Simulation summary

r²SCAN gives Lu3Ir7B2 (I4/mmm) a calculated band gap of 0.00 eV.
r2SCAN+U predicts that Mn3Cl8 (C2/m) has a calculated band gap of 0.31 eV.
DD-r2SCANH with spin-orbit coupling predicts that β-GaSe (P63/mmc) has a calculated band gap of 2.01 eV. Measurements on it find a band gap of 2.0 eV.
HSE predicts that CuNi3O4 (Pm-3m) has a calculated band gap of 1.65 eV.
DD-r2SCANH with spin-orbit coupling gives vacancy-ordered double perovskite Rb2PdBr6 a calculated band gap of 1.71 eV.
r²SCAN gives CsMnAu4Zn3 (Cm) a calculated band gap of 0.00 eV.
r2SCAN+U+rVV10 gives TlFeCl4 (I41/a) a calculated band gap of 2.29 eV.
HSE gives SrSc2O4 (Cmcm) a calculated band gap of 4.47 eV.
r2SCAN+rVV10 predicts that AlRh(BO3)2 (R-3) has a calculated band gap of 2.51 eV.
an optimally tuned hybrid with spin-orbit coupling gives Ac2O2Te (I4/mmm) a calculated band gap of 3.19 eV.
HSE gives BaSc2F8 (Fm-3m) a calculated band gap of 8.67 eV.
r²SCAN predicts that Ba2La3As4 (P-3m1) has a calculated band gap of 0.00 eV.
r2SCANh gives CuFeO2 (Cc) a calculated band gap of 1.32 eV. As measured, CuFeO2 (R-3m) has an optical gap of 1.47 eV (at an unstated temperature).
r²SCAN gives CoNi5 (R32) a calculated band gap of 0.00 eV.
HSE predicts that Li5Fe6P6 (Cmm2) has a calculated band gap of 0.00 eV.
HSE gives KLiMgCl4 (I-4) a calculated band gap of 6.56 eV.
HSE predicts that LiCaAs (P63/mmc) has a calculated band gap of 1.68 eV.
HSE gives YBiCl6 (P-6) a calculated band gap of 4.29 eV.
HSE gives CuAcOS (P4/nmm) a calculated band gap of 2.82 eV.
DD-r2SCANH with spin-orbit coupling gives Rb3Bi2Br9 (P1) a calculated band gap of 4.16 eV. Experiment gives Rb3Bi2Br9 (orthorhombic, Pnma) a band gap of 2.62 eV.
r²SCAN predicts that ScPtZn (Cmcm) has a calculated band gap of 0.00 eV.
HSEsol gives ordered CdBr0.75Cl1.25 (P-3m1) a calculated band gap of 4.40 eV.
r2SCAN+rVV10 predicts that La5Sb3 (P63/mcm) has a calculated band gap of 0.00 eV.
r2SCAN+rVV10 predicts that BaCrO3 (P63/mmc) has a calculated band gap of 0.00 eV.